First-principles data

A (11-20) film of MgBi (about 9 Å thick, with Cd for the outermost Mg) was studied in PBEsol, where its calculated bandgap equals 0.0 eV.

ordered Sn₀.₂₅Ge₀.₇₅ (11-20) in P3m1 (6.2 Å thick hydrogen-passivated film) was studied in PBEsol, where its γ (relative to bulk and molecular H₂) equals 0.351 J/m².

Within rSCAN, a two-dimensional structure of boron nitride (BN) in P-6m2 (2 ML) (remark: doubtful) is found to have an ionization energy of 6.1 eV.

RuNiSi₂ in P2₁ was studied in PBEsol (remark: without LO-TO splitting), where its ω_max(Γ) equals 442 cm-1.

Within r2SCAN, RuCo₂ (001) in C2/m (film thickness 11.4 Å) is found to have a density of states within about 0.2 eV of the Fermi energy of 1.017 states/eV per atom, a spin polarisation in the vicinity of the Fermi level of -27.03 % and a largest local magnetic moment (spin contribution) of 1.988 μ_B.

Within PBE+D4, a sheet of Bi2Te2Se in R-3m (2 layers) is found to have an ionization energy of 5.0 eV.

In the lab, WIr (Pmma) shows a volume of 14.78 Å³/atom (diffraction). Within r2SCAN, B19 WIr in Pmma is found to have an average volume per atom of 15 Å^3/atom.

Within AM05, BaSrZr₂O₆ in Fm-3m (remark: doubtful: it includes the strain energy of another functional's geometry) is found to have an energy of mixing ΔE_mix (reference states: BaZrO₃ and SrZrO₃, both in space group Pm-3m) of 2.356 meV/atom.

Within optB88-vdW, a neutral hafnium-on-tantalum antisite (Hf_{Ta}) in HfTaSe₄ in P-3m1 (supercell size: 24 atoms) is found to have a density of states within about 0.4 eV of the Fermi energy of 0.326 states/eV per atom.

The (001) surface of Nb3N5 in Cmcm (10.3 Å film) was studied in PW91, where its ionization energy equals 4.6 eV.

The (010) surface of Li5AlO4 in Pmmn (6.4 Å film) was studied in PBEsol, where its γ_surf equals 1.0 J/m².

Within PBEsol, the (100) surface of RuNiGe2 in Pmn21 (6.3 Å film) is found to have an average nearest-neighbour interatomic distance of 2.351 Å, a film thickness measured between the outermost atomic centers of 4.679 Å and a separation of the closest pair of atoms of 2.312 Å.

Within PBE0, Sc₂GeSiO₇ in Cm is found to have a calculated widest band gap in the vicinity of the Fermi level of 7.213 eV and a calculated electronic gap between occupied and empty levels of 7.213 eV.

In₂AlGaPAs₃ in Pmm2 was studied in PET-OMat-S (machine-learned potential), where its transverse sound velocity vt of the polycrystalline aggregate equals 2.613 km s⁻¹ and its ΘD (elastic) equals 293.1 K.

Within PBE+D3(BJ), tin tetrachloride (SnCl₄) in P2/c (remark: doubtful) is found to have an average volume per atom of 27 Å^3/atom.

A neutral phosphorus-on-zinc antisite (P_{Zn}) in Zn₄ZrP₂As₂ in P4/mmm (supercell size: 36 atoms) was studied in PBEsol, where its avg. 1NN radial relaxation around the defect (+ outward, − inward) equals 0.022 Å and its maximum atomic displacement in the host lattice equals 1.860 Å.